formula & symmetry & system & method & remark & result & measured \\
\hline
CaF2-type nickel disilicide & - & (111) biaxial strain, ε = +3.6% & PBEsol & - & lowest optical phonon frequency at Γ (imaginary shown as negative) 260.6 cm-1; basal-plane resistivity due to electron-phonon scattering at room temperature 11.79 μΩ·cm; ρ$_c$ (phonon-limited, 300 K) 13.64 μΩ·cm; electron-phonon coupling constant λ 0.331; electronic MFP λ$_e$ (T = 300 K) 10.97 nm & unstrained NiSi2 (Fm-3m): resistivity = 50 μΩ cm (approximate value, silicide formed at 750 C), resistivity = 50 μΩ cm \\
Sr$_2$CrNbO$_6$ & C2/m & - & CAM-B3LYP & not the ground state & net magnetic moment μ 0.30 μ_B/atom & - \\
BaCaZnAg & Amm2 & - & HSE06 & doubtful: it includes the strain energy of another functional's geometry & enthalpy of formation -0.20 eV per atom & - \\
gallium orthoniobate & Cmcm & - & HISS & - & theoretical E$_{gap}$ 6.04 eV & - \\
MnP-type vanadium(II) sulfide & - & (001) biaxial strain, ε = -0.5% & PBEsol & - & lowest optical phonon frequency at Γ (imaginary shown as negative) 139.2 cm-1 & - \\
elemental tin & I4/mmm & - & GFN1-xTB (tight binding) & - & cell volume per atom 36.2 Å³ per atom & Sn (I41/amd): volume = 27.06 Å³/atom (298 K, diffraction) \\
cubic BAs & F-43m & at 3 GPa & r2SCAN & - & cell volume per atom 13.4 Å³ per atom & BAs (F-43m) at ambient pressure: volume = 13.63 Å³/atom (diffraction) \\
NaBaP & P4/nmm & - & PBEsol & without LO-TO splitting & highest phonon wavenumber at q = 0 (without LO–TO splitting) 208 cm-1 & - \\
Cu2IrZn & P4/mmm & - & MS-B86bl & - & density of electronic states g(E) within roughly 0.2 eV on either side of the Fermi level 0.485 states/eV per atom; mean Fermi velocity ⟨v$_F$⟩ 5.085 10⁵ m/s & - \\
sodium metagallate & I$\bar{4}$2d & - & PBEsol & - & cell volume per atom 12.9 Å³ per atom & NaGaO2 (Pna21): volume = 13.12 Å³/atom (diffraction) \\
La$_3$Sb$_2$Te & P$\bar{3}$m1 & lattice fixed to that of Y$_3$Sb$_2$Te & HSE06 & - & theoretical E$_{gap}$ 0.00 eV & - \\
Hf$_4$CoPd & P4/mmm & - & HSE06 & - & net magnetic moment μ 0.10 μ_B/atom & - \\
KTl$_2$InBr$_4$ & P2/m & - & PBE0 & - & theoretical E$_{gap}$ 3.16 eV & - \\
Cd$_7$S$_4$Se$_3$ & R3m & - & LDA & - & theoretical E$_{gap}$ 0.47 eV & - \\
K5NaO2S & Cm & - & PBEsol & - & polycrystalline shear wave velocity 1.995 km/s; elastic Debye temperature θ$_D$ 219.5 K & - \\
WTeCl4 & P-1 & - & HSE06+D3(BJ) & - & theoretical E$_{gap}$ 1.41 eV & - \\
PbSn$_2$ZnS$_4$ & Cm & - & r²SCAN-L & - & cell volume per atom 25.5 Å³ per atom & - \\
copper aluminium ditelluride & I$\bar{4}$2d & (001) biaxial strain, ε = -0.8% & PET-OMat-S (machine-learned potential) & - & lowest optical phonon frequency at Γ (imaginary shown as negative) 48.11 cm-1 & - \\
SrMgC$_2$O$_6$ & R$\bar{3}$ & (0001) biaxial strain, ε = -2% & TASK & - & theoretical minimum direct energy gap 6.861 eV & - \\
MgGeP2O8 & C2/m & -2% uniaxial strain along [001] & r²SCAN-L & - & cell volume per atom 10.3 Å³ per atom & - \\
Na2In2TeSe3 & C2 & - & PBEsol & - & electron effective mass 0.19 mₑ & - \\
Ga$_2$Al$_4$P$_3$As$_3$ & P$\bar{4}$m2 & - & r2SCAN & - & electron effective mass 0.31 mₑ & - \\
Zn$_6$Se$_2$Te$_3$S & C2 & - & PBEsol & without LO-TO splitting & highest phonon wavenumber at q = 0 (without LO–TO splitting) 203 cm-1 & - \\
LaAu4In2 & I4/mmm & - & r2SCAN & - & density of electronic states g(E) within roughly 0.2 eV on either side of the Fermi level 0.314 states/eV per atom & - \\
BFCl$_2$ & Cmcm & - & r²SCAN+D3(BJ) & - & lowest optical phonon frequency at Γ (imaginary shown as negative) 28.03 cm-1 & - \\
Ti$_3$IrPdIn$_3$ & P$\bar{6}$ & - & PET-MAD-S 1.6 (machine-learned potential) & - & enthalpy of formation -0.54 eV per atom & - \\
VTaMoRu & P4mm & - & PBEsol & - & enthalpy of formation -0.26 eV per atom & - \\
strontium disilicide & P6$_3$/mmc & - & HSE06 & - & density of electronic states g(E) within roughly 0.4 eV on either side of the Fermi level 0.244 states/eV per atom & - \\
MgTa$_2$Sn & P4/mmm & - & PET-MAD-S 1.6 (machine-learned potential) & - & cell volume per atom 18.8 Å³ per atom & - \\
RbLiPtF$_6$ & P312 & - & SOGGA & doubtful & electron effective mass 6.68 mₑ & - \\
ZnAlPSe & R3m & - & r2SCAN & - & cell volume per atom 21.5 Å³ per atom & - \\
SrIrIn$_2$ & Cmcm & - & v2-sregTM & - & density of electronic states g(E) within roughly 0.4 eV on either side of the Fermi level 0.521 states/eV per atom & - \\